First-principles data

crystal; space group; case; theory; remark; result; expt.
CdZn3TeS3; Amm2; -; r²SCAN; -; volume per atom 23 A^3/atom; -
Co2TiSi; Fm-3m, no. 225; -; BLYP; -; volume per atom 12 A^3/atom; -
BiLi4K2Sb; Pmm2, no. 25; -; MACE-MPA-0 (machine-learned potential); -; wavenumber of the lowest-lying optical phonon at the Brillouin zone centre (negative if imaginary) 60.19 1/cm; -
Pd4Zr3As4; I-42m, no. 121; lattice fixed to that of Zr3Pd4Sb4; PET-OMAD-S (machine-learned potential); -; wavenumber of the lowest-lying optical phonon at the Brillouin zone centre (negative if imaginary) 68.84 1/cm; -
Hg3ZnSe4; Amm2, no. 38; -; r²SCAN; -; "highest Gamma-point phonon wavenumber of the calculated cell 193.2 1/cm; energy of mixing ΔE_mix (reference states: HgSe and ZnSe, both in space group P42/mnm) 19.46 meV/atom"; -
SrCa2O3; P-3m1, no. 164; -; LDA; -; Debye characteristic temperature from elastic data 581.2 K; -
TiHfZnMgN4; P2/m, no. 10; -; v2-sregTM; -; theoretical minimum direct band gap 1.077 eV; -
Ti3Ge; Cmcm; -; PBEsol; -; bulk modulus K 134 GPa; -
AlMn2Mo; Fm-3m, no. 225; -; PBEsol; without LO-TO splitting; highest optical phonon frequency at Γ 363 1/cm; -
PtLaSi; I41md, no. 109; (001) in-plane biaxial strain of -0.5%; HSE06; -; theoretical band-gap energy 0.0 eV; unstrained PtLaSi (tI12, I41md): band gap = 0 eV (a metal, no gap)
VMoNbS6; Cm; -; HSE06+D3(BJ); -; ΔEf -1.1 eV/atom; -
CuPd3; P63/mmc, no. 194; -; HSEsol+SOC; -; wavenumber of the lowest-lying optical phonon at the Brillouin zone centre (negative if imaginary) 81.36 1/cm; -
γ-Ca2SiO4; Pnma; -; PBEsol; -; "wavenumber of the lowest-lying optical phonon at the Brillouin zone centre (negative if imaginary) 74.97 1/cm; mean electronic dielectric constant ε∞ 3.026; n_avg (long-wavelength limit, mean over directions) 1.740"; refractive index = 1.654 (γ, at 589 nm, greatest principal value)
B2NP; P-4m2, no. 115; 6 GPa; GFN1-xTB (tight binding); -; wavenumber of the lowest-lying optical phonon at the Brillouin zone centre (negative if imaginary) 387.2 1/cm; -
SnV3N; Pm-3m, no. 221; -; LDA; -; wavenumber of the lowest-lying optical phonon at the Brillouin zone centre (negative if imaginary) 179.3 1/cm; -
Bi2Cu2Ba; P4/nmm, no. 129; -; HSE06; -; ΔEf -0.5 eV/atom; -
NiPdIn4; P4/mmm; -; PBEsol; -; "wavenumber of the lowest-lying optical phonon at the Brillouin zone centre (negative if imaginary) 81.82 1/cm; ab-plane electron-phonon resistivity at 300 K 5.626 μΩ cm; phonon-induced electrical resistivity in the c direction at 300 K 6.652 μΩ cm; electron-phonon coupling constant λ 0.287; conduction-electron mean free path at 300 K 16.20 nm"; -
SrTiN2; R-3m; -; PBEsol; -; "C33 408.6 GPa; C44 123.2 GPa; VRH Poisson's ratio 0.219; speed of sound (longitudinal, polycrystalline) 7.828 km s⁻¹; polycrystalline transverse sound velocity 4.695 km s⁻¹; Debye characteristic temperature from elastic data 666.0 K"; -
CdZnBa2; P4/mmm, no. 123; -; WC; -; volume per atom 34 A^3/atom; -
Ag4Ru; R-3m, no. 166; -; PBEsol; -; "polycrystalline transverse sound velocity 2.121 km s⁻¹; Debye characteristic temperature from elastic data 282.6 K"; -
Y2SH4; R-3m, no. 166; -; LDA; -; bulk modulus K 100 GPa; -
NaZnAsO4; I-4; -; PBEsol+U; -; "mean electronic dielectric constant ε∞ 2.859; n_avg (long-wavelength limit, mean over directions) 1.691; extraordinary minus ordinary refractive index 0.021"; -
Ga4NP2Sb; R3m, no. 160; -; SevenNet-l3i5 (machine-learned potential); -; "C44 19.53 GPa; VRH Poisson's ratio 0.358; speed of sound (longitudinal, polycrystalline) 4.508 km s⁻¹; polycrystalline transverse sound velocity 2.117 km s⁻¹; Debye characteristic temperature from elastic data 259.3 K"; -
thortveitite-type In2Ge2O7; C2/m, no. 12; -; r²SCAN; -; volume per atom 13 A^3/atom; volume = 12.73 Å³/atom (300 K, diffraction)